Calculated properties

## hexagonal GeS in P63mc
DFT-LDA results
atomic volume: 20.4 Å³/atom
experimental value: GeS (Pnma): volume 20.54 Å³/atom (diffraction)

## hexagonal FeHI in P63/mmc
SevenNet-0 (machine-learned potential) results
remark: not the ground state; doubtful: it relaxed to a cell whose proportions differ from the given one's by over 8%
heat of formation: 0.20 eV/atom

## hexagonal TiSiC2 in P63mc
DFT-LDA results
theoretical min. direct gap: 1.129 eV

## β-Si3N4 in P63/m, at 15 GPa
rSCAN results
effective mass of electrons: 0.49 m0
experimental value: Si3N4 (amorphous): electron mass 0.5 m_e (film, approximate value)

## rhombohedral Pb5C4Ge in R3m
rev-vdW-DF2 results
atomic volume: 21.4 Å³/atom

## rhombohedral Zr2PtNiSn2 in R3m, -3% uniaxial strain along [1-100]
r2SCAN meta-GGA results
directionally averaged hole effective mass (harmonic mean): 0.519 m0

## tetragonal Ca2TiNbO6 in P4/mmm
DFT (PBE) results
heat of formation: -2.92 eV/atom

## NaTi2CP in P4mm
DFT (PBEsol) results
heat of formation: -0.39 eV/atom

## orthorhombic ordered Hf0.5Ti0.5O2 in Pnc2, +2.4% biaxial strain in the (001) plane, other dimensions held
DFT (PBE) results
mean nearest-neighbour (NN) spacing: 1.951 Å
shortest O nearest-neighbour distance: 1.874 Å
longest O bond length in the first coordination shell: 2.301 Å

## hexagonal IrCo3 in P-6m2, -1% biaxial strain in the (0001) plane
revTPSS results
total magnetic moment per atom: 1.34 μB per atom

## beta-tridymite SiO2 in P63/mmc, +3% shear strain between [1-100] and [11-20]
revPBE+D3(BJ) results
effective mass of electrons: 3.62 m0
experimental value: SiO2 (amorphous): electron mass 0.5 m_e (film, tunnelling effective mass, thermally grown thin oxide, Fowler-Nordheim tunnelling)

## Au2CdSiS4 in I-42m, at 4 GPa
PBE0@PBE results
theoretical band gap: 1.81 eV

## trigonal Co3Pd5Ni2 in P3m1, +1.5% uniaxial strain along [11-20]
SevenNet-l3i5 (machine-learned potential) results
atomic volume: 13.5 Å³/atom

## Hf6S10TeSe, freestanding sheet, +3% biaxial strain in its plane
DFT (PBE) results
mean nearest-neighbour (NN) spacing: 2.592 Å
thickness between the outermost atoms: 3.303 Å
shortest Te nearest-neighbour distance: 2.926 Å
longest Te bond length in the first coordination shell: 2.941 Å

## rhombohedral PtNi4 in R-3m, -1% biaxial strain in the (0001) plane
EAM (force field) results
ΔE vs. the undeformed cell: 2.573 meV atom⁻¹
⟨σ∥⟩ (tension positive): -3.635 GPa

## monoclinic Nb3AsP2 in C2
PET-OMAD-S (machine-learned potential) results
bulk modulus: 170 GPa